DFT results

[r2SCAN] La1 Ta7 W2 in P4/nmm: density ρ = 15.35 g/cc, formation energy ΔEcp relative to the most competing phases = 84 meV atom⁻¹, cohesive energy Ec = 7.52 eV per atom, electronic DOS g(EF) = 1.12 per eV per atom
[PBE] Ag on 2-plane MgSe on GaAs(110): ΦBn = 1.33 eV, base-10 logarithm of the density of mid-gap states = 13.13 per eV and cm², work of separation W_sep = 0.981 J/m²
[r²SCAN+rVV10] CsIrPtGe3 in P3m1: formation energy per atom = -0.21 eV per atom
[HSE06+D3] Ge1 P2 Pb1 S6 in P2₁: calculated band gap = 2.64 eV
[r2SCAN] P2 Pt3 in Ibam: total magnetic moment per atom = 0.00 μ_B/atom
[HSE06] O4 Pr4 Se3 in Amm2 (remark: 4f levels left out): calculated band gap = 2.34 eV; vs experiment: optical gap = 1.9 eV (roughly, at an unstated temperature, by diffuse reflectance)
[r2SCAN] tysonite-type samarium fluoride: formation energy per atom = -4.48 eV per atom; vs experiment: SmF3 (phase not stated): formation enthalpy = -405 kcal/mol, or -4.39 eV/atom (298 K)
[r2SCAN] Be2 Dy1 Si2 in I4/mmm: volume per atom = 14.6 Å³/atom